CeIr3Si2 (Imma): theory against experiment

Volume: calculated: PBE 16.55 Å³/atom; r2SCAN 16.38 Å³/atom | expt.: 16.33 Å³/atom (diffraction)